We ran r²SCAN+U on LT-lithium cobaltate and found that its cell volume per atom is 7.9 Å3/atom. As measured, LiCoO2 (R-3m) has a volume of 8.06 Å³/atom (diffraction).

We ran DFT-r2SCAN on YAlSiTe (P3m1) and found that its cell volume per atom is 26.1 Å3/atom.

We ran DFT-r2SCAN on RbTeO3 (Fm-3m) and found that its cell volume per atom is 14.1 Å3/atom.

When Th2Mo2C3 (C2/m) is calculated with DFT-r2SCAN, the cell volume per atom is 16.1 Å3/atom.

We ran r²SCAN+rVV10 on Ba2AsCl (C2/c) and found that its cell volume per atom is 35.9 Å3/atom.

When Li2Cu2CoO5 (C2/m) is calculated with r²SCAN+U, the cell volume per atom is 8.5 Å3/atom.

We ran DFT-r2SCAN on InCuPt2 (I4/mmm) and found that its cell volume per atom is 15.4 Å3/atom.

We ran HSE06+D3 on Ba2OSe (P4/nmm) and found that its cell volume per atom is 28.0 Å3/atom.

When SrICl3 (R3m) is calculated with r²SCAN+rVV10, the cell volume per atom is 36.9 Å3/atom.

When KTeOF3 (P42/n) is calculated with DFT-r2SCAN, the cell volume per atom is 16.7 Å3/atom. Measurements on it find a volume of 16.71 Å³/atom (diffraction).

We ran DFT-r2SCAN on BiAgSr (P6_3/mmc) and found that its cell volume per atom is 30.3 Å3/atom. In experiments on it, the volume is 29.10 Å³/atom (diffraction).

We ran r²SCAN+rVV10 on ScHO (F-43m) and found that its cell volume per atom is 9.7 Å3/atom.

When BaCS3 (R3m) is calculated with r²SCAN+rVV10, the cell volume per atom is 22.8 Å3/atom.

When potassium dichromate(VI) (Cm) is calculated with DFT-r2SCAN, the cell volume per atom is 17.4 Å3/atom. Experiment gives K2Cr2O7 (P-1) a volume of 16.49 Å³/atom (296 K, diffraction).

When CaK6TeSe3 (P6_3mc) is calculated with r²SCAN+rVV10, the cell volume per atom is 36.1 Å3/atom.

We ran HSE06+D3 on K5(NO2)(OH)4 (P1) and found that its cell volume per atom is 14.5 Å3/atom.

We ran r²SCAN+rVV10 on Na2KBP2 (Pnnm) and found that its cell volume per atom is 25.1 Å3/atom.

When Sr2AlSbO6 (I4/mmm) is calculated with DFT-r2SCAN, the cell volume per atom is 11.8 Å3/atom.

When NaCl-type neodymium mononitride is calculated with r²SCAN+rVV10, the cell volume per atom is 17.1 Å3/atom. Experiment gives NdN (Fm-3m) a volume of 16.58 Å³/atom (diffraction).

When NbOBrCl (C2) is calculated with r²SCAN+rVV10, the cell volume per atom is 21.4 Å3/atom.

When BaMn2Sb2 (P-3m1) is calculated with DFT-r2SCAN, the cell volume per atom is 30.4 Å3/atom.

When TiPtBa2O6 (Fm-3m) is calculated with DFT-r2SCAN, the cell volume per atom is 12.9 Å3/atom.

We ran r²SCAN+rVV10 on La2H3 (P-3m1) and found that its cell volume per atom is 16.4 Å3/atom.

We ran DFT-r2SCAN on Ga2RuLi (Fm-3m) and found that its cell volume per atom is 13.5 Å3/atom. Experiment gives it a volume of 14.03 Å³/atom (diffraction).

When Pt3EuB (P4mm) is calculated with DFT-r2SCAN, the cell volume per atom is 16.2 Å3/atom.

When barium zincate (Pnma) is calculated with DFT-r2SCAN, the cell volume per atom is 15.8 Å3/atom. In the lab, BaZnO2 (P3121) shows a volume of 17.00 Å³/atom (diffraction).

We ran DFT-PBE on CeRuP (I41md) and found that its cell volume per atom is 19.2 Å3/atom.

We ran DFT-HSE06 on BiBO (C2) and found that its cell volume per atom is 15.8 Å3/atom.

When indium telluride chloride (Pnnm) is calculated with optB86b-vdW, the cell volume per atom is 31.9 Å3/atom.

When Ru2Y5Ge (I4/mcm) is calculated with DFT-PBEsol, the cell volume per atom is 23.2 Å3/atom.

We ran DFT-r2SCAN on Al2Ga2Sr (I4/mmm) and found that its cell volume per atom is 20.9 Å3/atom.

We ran r²SCAN+rVV10 on Sr3In3N (Cmcm) and found that its cell volume per atom is 27.0 Å3/atom.